LaSO (Cmce), N dopant on a S site (NS), 8.33% N-doped; AM05; highest spin moment of any atom 0.419 μB
Li2SnN2 (P-3m1), (11-20) surface, 6.5 Å film; DFT (r2SCAN); surface energy γ 1.53 J m⁻²
CsRbGa2S4(100) surface (C2), film thickness 10.6 Å; SevenNet-0+D3(BJ) (machine-learned potential); surface energy γ 0.32 J m⁻²
C15 NaPt2 (Fd-3m); DFT (PBE); a-axis length 7.576 angstrom [measured: a = 7.48 Å (C15 Cu2Mg type)]
InSbSe2Te, sheet; DFT (r2SCAN) (remark: doubtful); electron affinity (EA) 5.05 eV
α-quartz SiO2(0001) surface, film thickness 12.7 Å; DFT-LDA; electron affinity (EA) 4.42 eV [measured: SiO2 (amorphous): electron affinity 0.9 eV (300 K, approximate)]
Ga6P3SbAs2 (C2); DFT (r2SCAN); bulk modulus 75 GPa
Cr3Te4(110) surface (C2/m), film thickness 7.5 Å; DFT (PBEsol); calculated E_g 0.00 eV
GeSi2N4 (P21/m), C substituting for N (site 1 of 4), 1 in 16; DFT (PBEsol); total magnetization of the cell 1 μB; highest spin moment of any atom 0.354 μB
Ti2CdPb (Pmmm); DFT (PBE); mean density of states in a window of roughly ±0.4 eV centred on E_F 0.921 states/eV per atom
In2AlAs3 (I-4m2), neutral Al vacancy (VAl), relative to the pure elements, supercell of 30 atoms; DFT (r2SCAN); formation enthalpy 4.40 eV
β-Si3N4(0001) surface, film thickness 7.3 Å; DFT (r2SCAN); calculated minimum vertical band gap 2.394 eV [measured: bulk Si3N4 (Fd-3m): band gap 5.05 eV]
AlIn (R-3m), Ga substituting for In, 1 in 16; DFT (PBEsol) (remark: doubtful: it includes the strain energy of another functional's geometry); ΔE_sub -0.22 eV
NbWAl10 (P312), Ge dopant on an Al site (GeAl) (site 2 of 5), 1 of 30 replaced; DFT (PBE); a-axis length 4.951 angstrom; unit-cell parameter c 8.992 angstrom; avg. dopant–NN distance (12 neighbors) 2.831 angstrom; lattice volume change on a per-atom basis 0.128 %
GaInAsSb (R3m); DFT (PBE); average volume per atom 30.1 Å^3/atom
HInO2 (Pmn21); revPBE+D3(BJ); calculated minimum vertical band gap 1.789 eV [measured: optical gap 3.7 eV (at an unstated temperature, by diffuse reflectance, on a powder)]